DFT results

AlZnAsS (I2₁2₁2₁) by r2SCAN -> theoretical band gap 1.79 eV
TiFe₂O₅ (Cmc2₁) by r2SCAN -> volume 11.3 Å³ per atom [experimental value: TiFe2O5 (C2/c): volume 10.43 Å³/atom (diffraction)]
CuMnGaS3 (Cm) by HSE06 -> theoretical least direct gap 2.06 eV
HfO₂ (Pca2₁), gap: G0W0, wavelength: 532, thickness: 500 by r2SCAN with independent particles and G0W0's gap -> spread of the onset of absorption between polarisations 0.08 eV, absorption coefficient at 532 nm 0.00 per μm, limiting solar efficiency of a film 500 nm thick 0.0 %, electronic permittivity by independent particles 4.25, Abbe number 55.8 [experimental value: HfO2 (phase not stated): electronic permittivity 4 (from refractive index squared)]
Au₃Ho₃Sb₄ (I4̄3d) by r2SCAN -> bulk modulus 89 GPa
chalcopyrite MgGeAs₂ by a thermal average over PBEsol's bands (fitted to HSE06's) -> electrons' conductivity mass on HSE06's bands 0.116 mₑ
BaKPSe₄ (Pnma) by strained cells' levels (r2SCAN, without spin-orbit coupling) -> holes' deformation potential 1.9 eV
Cu₃LuS₃ (R3̄) by DD-r2SCANH with spin-orbit coupling -> excess of the least direct gap over the band gap by DD-r2SCANH 0.06 eV